As measured, HfGeTe (P4/nmm) has a volume of 21.22 Å³/atom (diffraction). Within PET-OMAD-S (machine-learned potential), HfGeTe [P4/nmm] is found to have a mean atomic volume of 21 Å3/atom. rhombohedral CGe6Si [R3m] (-0.5% [0001] uniaxial strain) was studied in r2SCAN meta-GGA, where its electronic density of states near the Fermi level (within about 0.2 eV) equals 0.059 states/eV per atom, its E_strained − E_unstrained equals 0.311 meV per atom and its uniaxial normal stress (compression negative) equals -0.983 GPa. tetragonal BrO4Sb3 [P4/mmm] was studied in r2SCAN meta-GGA, where its mean atomic volume equals 17 Å3/atom. rhombohedral CaO6SeZn2 [R-3] (in the unit cell of CaZn2TeO6) was studied in r2SCAN+D3(BJ) (remark: without LO-TO splitting), where its highest optical phonon frequency at Γ equals 679 cm-1. tetragonal Ba2GeO4 [I4/mmm] was studied in DFT (PBEsol) (remark: doubtful), where its c-axis phonon thermal conductivity κph at T = 300 K equals 4.458 W/m-K. trigonal LaPb2S3 [P-3m1] was studied in r2SCAN meta-GGA, where its mean atomic volume equals 28 Å3/atom. Sc2HfN2 [Immm] was studied in TM, where its mean atomic volume equals 14 Å3/atom. Within r2SCAN meta-GGA, orthorhombic MgN4NiTh2 [Pmm2] is found to have a crystallographic density Dx of 8.322 g/cm³, a ⟨dNN⟩ of 2.186 Å, an a-axis lattice constant of 3.757 Å, a length of lattice vector b of 4.175 Å, a cell length c of 7.672 Å and a mean distance d_avg of the 4 nearest atoms from the Ni site of 2.089 Å.